ZrAl2 (zirconium dialuminide) (space group #191)
functional: HSE12s
computed electronic band gap: 0.0 eV
measured: ZrAl2 (P63/mmc): band gap = 0 eV (a metal, no gap)

WAg2Ni (space group #47)
functional: HSE06 hybrid DFT
computed electronic band gap: 0.0 eV

InGa4As4Sb (space group #160)
functional: HISS
computed electronic band gap: 0.0 eV

Al2BP2As (space group I-4m2), -1.6% biaxial strain in the (001) plane
functional: HSE06 hybrid DFT
computed electronic band gap: 1.5 eV

MgZn5Te6 (space group #162)
functional: HSE06 hybrid DFT
computed electronic band gap: 0.0 eV

Cs2Cd2SSe2 (space group #12), (100) in-plane biaxial strain of +1%
functional: TASK
computed electronic band gap: 2.9 eV

YAgTiS4 (space group #74), lattice parameters set to YAgHfS4 values
functional: HSE06 hybrid DFT
computed electronic band gap: 1.0 eV

MgMnPt2 (space group Pmmm), at 4.5 GPa
functional: HSE12
computed electronic band gap: 0.0 eV

SnSe2 (tin(IV) selenide) (space group #205)
functional: HISS
remark: doubtful
computed electronic band gap: 0.5 eV
measured: SnSe2 (P-3m1): band gap = 1.02 eV

InBN2 (space group #115), under uniaxial strain of +3% in the [001] direction, other dimensions fixed
functional: r2SCAN meta-GGA
computed electronic band gap: 0.8 eV

BaCuGa (space group #129), lattice parameters set to BaPdGa values
functional: r2SCAN meta-GGA
computed electronic band gap: 0.0 eV

AgCuCdSnSeS3 (space group #1), (010) in-plane biaxial strain of +1.5%
functional: r2SCAN meta-GGA
computed electronic band gap: 0.2 eV

CdCN2 (cadmium cyanamide) (space group #122)
functional: MS2
computed electronic band gap: 2.6 eV

CrB-type niobium monoboride (space group #63), (001) biaxial strain, ε∥ = +1.6%, ε⊥ = 0
functional: DFT (PBEsol)
computed electronic band gap: 0.0 eV
measured: unstrained NbB (B_f, Cmcm): band gap = 0 eV (a metal, no gap)

Cd4SO3 (space group Cm)
functional: HSE06 hybrid DFT
computed electronic band gap: 0.8 eV

Ir7Ru (space group P-6m2)
functional: r2SCAN meta-GGA
computed electronic band gap: 0.0 eV

YScIn2N4 (space group #139), at 8 GPa
functional: HSE06 hybrid DFT
computed electronic band gap: 1.3 eV

CuIn (space group P63/mmc), -1.5% uniaxial strain along [1-100]
functional: HSE06 hybrid DFT
computed electronic band gap: 0.0 eV

SnGe5N8 (space group #216), (001) biaxial strain, ε∥ = +1.6%, ε⊥ = 0
functional: BEEF-vdW
computed electronic band gap: 0.9 eV

TlSiP (space group #160), lattice parameters set to AlSiP values
functional: HSE06 hybrid DFT
remark: doubtful: a control may not isolate what it is meant to, or may not be quite as described
computed electronic band gap: 0.7 eV

In2GaAs3 (space group #44)
functional: M06-SX
computed electronic band gap: 0.7 eV

ZnCN2 (zinc cyanamide) (space group #119)
functional: HSE06 hybrid DFT
computed electronic band gap: 4.2 eV
measured: ZnCN2 (I-42d): band gap = 4.32 eV (indirect gap)

MoAs2 (space group C2/m), at 20 GPa
functional: DFT-LDA
computed electronic band gap: 0.0 eV
measured: MoAs2 (C2/m) at ambient pressure: band gap = 0 eV (a metal, no gap)

FrRuCl4F2 (space group #2)
functional: PBEsol+SOC
remark: not the ground state
computed electronic band gap: 0.2 eV

RbMgP3O6 (space group #146)
functional: r²SCAN+D3(BJ)-ATM
computed electronic band gap: 4.6 eV

Al2BN2P (space group #44), lattice parameters set to Ga2BN2P values
functional: DFT (PBEsol)
computed electronic band gap: 0.8 eV

AuGaSe2 (space group #84)
functional: HSE06 hybrid DFT
computed electronic band gap: 3.1 eV

K2Mg3SiP4 (space group C222)
functional: PBEsol+D3(BJ)
computed electronic band gap: 1.2 eV

alpha-zinc pyrovanadate (space group #15), (001) in-plane biaxial strain of +2%
functional: DFT-LDA
computed electronic band gap: 2.5 eV

Mg2HfZrAu4 (space group #123), lattice parameters set to Mg2HfZrRh4 values
functional: SCAN
computed electronic band gap: 0.0 eV

Ca8SnGeP2 (space group #139), at 1 GPa
functional: r2SCAN meta-GGA
computed electronic band gap: 0.0 eV

CdZnSn2Sb4 (space group #82), at 4.5 GPa
functional: r2SCAN meta-GGA
computed electronic band gap: 0.4 eV